Computed values

Zn3S2Se (Imm2), -1% biaxial strain in the (010) plane by Stillinger-Weber (force field) → volume 21 Å³ per atom
Y2Co2O3S3 (P-4m2) by MACE-MPA-0 (machine-learned potential) → volume 16 Å³ per atom
W (Fm-3m) by GFN1-xTB (tight binding) → volume 17 Å³ per atom [observed: W (Im-3m): volume = 15.85 Å³/atom (298 K, diffraction)]
Zr2MoRu3Si3 (Amm2) by PET-OMAD-S (machine-learned potential) → volume 15 Å³ per atom